DFT results

GW (G0W0 from PBE) gives antifluorite K2S a calculated VBM–CBM gap of 4.23 eV.

HSE06@PBE predicts that SnGeSi2O8 (C2) has a calculated VBM–CBM gap of 5.13 eV.

r2SCAN+rVV10 predicts that perite (PbBiO2Cl) has a calculated VBM–CBM gap of 2.46 eV. Experiment gives PbBiO2Cl (Cmcm) an optical gap of 2.45 eV (at an unstated temperature, by diffuse reflectance, on a powder).

DFT-PBE predicts that TiPtSi2 (Pmmm) (-2.4% uniaxial strain along [010]) has a calculated VBM–CBM gap of 0.00 eV.

DFT-r2SCAN gives ordered TiTa0.5Nb0.5Al6 (No. 47) (+2% [100] uniaxial strain, lateral dimensions fixed) a calculated VBM–CBM gap of 0.00 eV.

DFT-HSE06 predicts that TiGeSi2O8 (Immm) (-1% biaxial strain in the (100) plane) has a calculated VBM–CBM gap of 3.42 eV.

DFT-HSE06 gives Cu3VSe2S2 (No. 35) ((010) plane strained biaxially by +2.4%) a calculated VBM–CBM gap of 1.80 eV.

DFT-HSE06 predicts that TaSbO5 (No. 63) has a calculated VBM–CBM gap of 2.89 eV.

DFT-PBE predicts that Pb2NbZrO6 (No. 123) ((001) plane strained biaxially by -1.5%) has a calculated VBM–CBM gap of 0.00 eV.

HSE06@PBE predicts that MoSSe (No. 186) (+1.6% [1-100] uniaxial strain, lateral dimensions fixed) has a calculated VBM–CBM gap of 1.12 eV. Measurements on MoSSe (P3m1) find an optical gap of 1.78 eV (film, 1 layer, 0 K, photoluminescence of the neutral exciton).

rVV10 predicts that Re5FeSn2 (No. 38) (at a pressure of 15 GPa) has a calculated VBM–CBM gap of 0.00 eV.

DFT-r2SCAN gives an atomically thin sheet of CaMg2Br6 a calculated VBM–CBM gap of 5.35 eV.

vdW-DF gives antimonselite (Sb2Se3) ((100) plane strained biaxially by +3%) a calculated VBM–CBM gap of 0.92 eV. In the lab, unstrained Sb2Se3 (orthorhombic, Pnma) shows a band gap of 1.2 eV (0 K, approximate).

HSEsol predicts that CdO (No. 129) (lattice parameters set to SnO values) has a calculated VBM–CBM gap of 0.00 eV. As measured, unstrained CdO (phase not stated) has a band gap of 0.84 eV (100 K, indirect, thermoreflectance).

HSEsol predicts that Ge2BiSb3Se8 (No. 21) (remark: doubtful: the step to a band edge, which was taken from another method's bands, may not hold here) has a calculated VBM–CBM gap of 0.00 eV.

DFT-HSE06 predicts that 1T-HfS2 (P-3m1) has a calculated VBM–CBM gap of 1.63 eV. Measurements on HfS2 (P-3m1) find a band gap of 2.06 eV (an indirect gap, at 20 K, by optical transmittance and thermoreflectance, on a single crystal).